1. Hf3Zr2N5 (R-3m), +3% uniaxial strain along [010], other dimensions held: DFT (PBE) calculated bandgap 0.0 eV
2. cubic Zn2FeSi (Fm-3m), lattice parameters set to Co2FeSi values: DFT-LDA calculated bandgap 0.0 eV
3. tetragonal MgCd4Se2Te3 (I-4m2), under uniaxial strain of -0.75% in the [110] direction: DFT-LDA calculated bandgap 0.6 eV
4. InGa3O6 (Cm), +0.75% uniaxial strain along [010]: HSE06@PBE calculated bandgap 3.3 eV [measured: (In0.25Ga0.75)2O3 (alloy): band gap = 4.55 eV (film)]
5. T2-MgAl2C2: HSE06@PBE calculated bandgap 2.5 eV
6. trigonal ordered Mg0.25Zn0.75O (P3m1), under uniaxial strain of -2% in the [0001] direction: GW (G0W0 from PBE) calculated bandgap 2.6 eV [measured: Mg0.25Zn0.75O (alloy, wurtzite, P63mc): band gap = 3.8 eV (film, 300 K, optical absorption)]
7. orthorhombic ordered Ta0.25Nb0.75Bi (Pmm2), under 3 GPa pressure: WC calculated bandgap 0.0 eV
8. orthorhombic NaCuH2S2 (Pccm), +1% biaxial strain parallel to (010), zero out-of-plane strain: mBJ calculated bandgap 2.7 eV
9. monoclinic FeZnAsCl (Cm), (001) plane strained biaxially by -2.4%: DFT-LDA calculated bandgap 0.0 eV
10. In2SbAsSe3Te3, sheet, on the lattice of Bi2SbAsSe3Te3: DFT (PBEsol) calculated bandgap 0.4 eV
11. orthorhombic Pb2HfTiS6 (Pmm2): DFT (PBE) calculated bandgap 0.6 eV
12. Hf2TaC3 (P-3m1), on the lattice of Hf2ZrC3: DFT (PBEsol) calculated bandgap 0.0 eV